| formula | space group | system | experimental value | method | remark | result |
|---|---|---|---|---|---|---|
| Sn7S2SeTe4 | #160 | on the lattice of Ge7S2SeTe4 | - | r2SCAN | - | calculated band gap 0.00 eV |
| InSb (indium antimonide) | - | +2% uniaxial strain along [110], other dimensions held | - | PBEsol | - | lowest optical phonon at the zone centre (negative if imaginary) 167.4 cm⁻¹ |
| Zr3AgAu5Al3 | #44 | - | - | r2SCAN | without LO-TO splitting | highest zone-center phonon frequency 256 cm-1 |
| magnesium aluminate spinel | #227 | +1.6% uniaxial strain along [110] | - | rSCAN | - | calculated band gap 6.05 eV |
| Sc3HfZr2Ni6 | #12 | -1% biaxial strain in the (001) plane | - | r2SCAN | - | density of states within about 0.4 eV of the Fermi level 0.783 states/eV per atom; energy relative to the unstrained cell 1.596 meV/atom; mean in-plane stress, positive in tension -1.580 GPa |
| HgPb4S5 | #166 | - | - | LDA | - | volume 24.2 Å³/atom |
| Pt4Ag | #12 | - | - | LDA | - | density of states within about 0.4 eV of the Fermi level 1.192 states/eV per atom |
| Ba2CaC3N6 | #12 | - | - | PBEsol | - | mean electron effective mass 0.58 m_e |
| NbTiGe | I4/mmm | - | - | SevenNet-l3i5 (machine-learned potential) | - | volume 16.4 Å³/atom |
| La2GaFeO6 | #148 | - | - | PBEsol | not the ground state; without LO-TO splitting | highest zone-center phonon frequency 676 cm-1 |
| Co2NbSi2 | I4/mmm | - | - | PET-OMat-S (machine-learned potential) | - | bulk modulus 199 GPa |
| Ga2AlAsSb2 | #156 | +1.5% uniaxial strain along [0001] | - | PBEsol | - | volume 27.1 Å³/atom |
| TiGeO4 | I-4m2 | +2% biaxial strain in the (001) plane | - | PET-OMAD-S (machine-learned potential) | - | mean lattice thermal conductivity at 300 K 14.65 W/(m K); lattice thermal conductivity across the c axis at 300 K 15.63 W/(m K); lattice thermal conductivity along the c axis at 300 K 12.69 W/(m K); mean lattice thermal conductivity at 300 K with a single isotope of each element 14.83 W/(m K) |
| BaScHg2Al2 | #164 | - | - | LDA (VWN) | - | density of states within about 0.2 eV of the Fermi level 0.539 states/eV per atom |
| rhombohedral perovskite lanthanum cobaltite | - | - | LaCoO3 (Pm-3m): volume = 11.15 Å³/atom (diffraction) | vdW-DF | - | volume 11.8 Å³/atom |
| La2YLuO6 | #187 | - | - | PBEsol | - | mean electron effective mass 0.52 m_e |